{"compound": "manganese dioxide", "space_group": "Pa-3", "method": "r²SCAN+U", "highest magnetic moment on any atom [μ_B]": 2.63, "magnetization [T]": 0.00, "energy advantage of parallel spin alignment over the best alternative arrangement [meV per magnetic atom]": -26, "measured": "MnO2 (rutile, P42/mnm): ordered moment = 2.34 μB (for Mn, neutron scattering)"}